BLYP gives C54 titanium disilicide a lattice constant a of 4.905 Å, a lattice constant b of 8.490 Å and a lattice constant c of 8.631 Å. Experiment gives TiSi2 (Fddd) a = 4.8, b = 8.268, c = 8.552 Å (diffraction, on the paper's own axes). revPBE+D3 gives Al₂Fe₃Si₄ (No. 63) a formation energy of -0.6 eV per atom. DFT-HSE06 predicts that BaNd2ZnO5 (I4/mcm) (remark: 4f levels left out) has a calculated least direct gap of 4.74 eV. PBE0 predicts that manganese(II,III) oxide (No. 141) has a lattice constant a of 5.744 Å and a lattice constant c of 9.525 Å. Experiment gives it a = 5.763, c = 9.469 Å (tetragonal spinel, 298 K, synchrotron powder XRD). r2SCAN-L predicts that AuAgTe₄ (No. 13) has a formation energy of -0.1 eV per atom. diffusion Monte Carlo gives rutile (titanium dioxide) (on the r2SCAN structure) a cohesive energy of 6.52 eV per atom. When it is measured, the cohesive energy is 6.63 eV per atom (rutile). BLYP predicts that rock-salt barium sulfide has an electronic permittivity of 4.52. Experiment gives it an electronic permittivity of 4.5 (rock-salt). DFT-HSE06 predicts that zinc silicate (No. 148) has a volume of 13 Å³ per atom. When Zn2SiO4 (R-3) is measured, the volume is 12.52 Å³/atom (diffraction). DFT-PBEsol gives hexagonal lanthanum oxysulfide a calculated band gap of 3.0 eV. B3LYP predicts that In₂La₂BaS₇ (No. 55) has a lattice constant a of 11.916 Å, a lattice constant b of 12.776 Å and a lattice constant c of 4.119 Å. HSE06+D3 predicts that rock-salt lanthanum monosulfide (No. 225) (remark: the same as its TO mode, since it is a metal in this method) has a LO phonon at Γ of 286 cm⁻¹. DFT-PBE predicts that HoN (Fm-3m) has a volume of 14 Å³ per atom. Measurements on HoN (Fm-3m) find a volume of 14.47 Å³/atom (diffraction). BEEF-vdW gives Tl3VS4 (I-43m) a volume of 29 Å³ per atom. Measurements on Tl3VS4 (I-43m) find a volume of 26.41 Å³/atom (diffraction). r2SCAN+D4 predicts that ZrSeS (No. 156) has a formation energy of -1.7 eV per atom. vdW-DF-cx predicts that CeNaP₂Se₆ (No. 14) has a volume of 25 Å³ per atom. In the lab, it shows a volume of 25.52 Å³/atom (293 K, diffraction). revPBE gives In₂SrAs₂ (No. 194) a lattice constant a of 4.339 Å and a lattice constant c of 18.504 Å. In experiments on it, a = 4.222, c = 18.11 Å (hexagonal EuIn2P2 type, single crystal, 200 K, single-crystal X-ray diffraction). PBE0 predicts that orthorhombic copper germanate (remark: in its own antiferromagnetic order) has a net magnetic moment of 0.0 μB per atom. DFT-HSE06 gives zinc-blende ZnSe (No. 216) a bulk modulus of 62 GPa. As measured, it has a bulk modulus of 61.8 GPa. DFT-r2SCAN gives Ni₁₂Yb₂P₇ (No. 174) a formation energy of -0.8 eV per atom. BLYP predicts that α-antimony telluride (remark: it relaxed far from the starting structure; without LO-TO splitting) has a highest zone-center phonon frequency of 154 cm⁻¹. As measured, it has a highest zone-centre phonon of 165.3 cm⁻¹ (rhombohedral layered tetradymite type, single crystal, 300 K, Raman spectroscopy). r2SCAN0 predicts that rubidium iron molybdate (No. 164) has a volume of 17 Å³ per atom. B3LYP gives YNiGe3 (Cmmm) a Debye temperature of 364 K. As measured, YNiGe3 (Cmmm) has a Debye temperature of 236 K (from the heat capacity, on a single crystal). DFT-PBE gives hexagonal vanadium diboride a formation energy of -0.7 eV per atom. Experimentally, VB2 (P6/mmm) has a formation enthalpy of -212.1 kJ/mol (298 K, solute-solvent drop calorimetry). r2SCAN+D3 gives Sc₅Ge₃ (No. 193) a lattice constant a of 7.896 Å and a lattice constant c of 5.854 Å. Experimentally, it has a = 7.939, c = 5.883 Å (Mn5Si3 type, x-ray diffraction).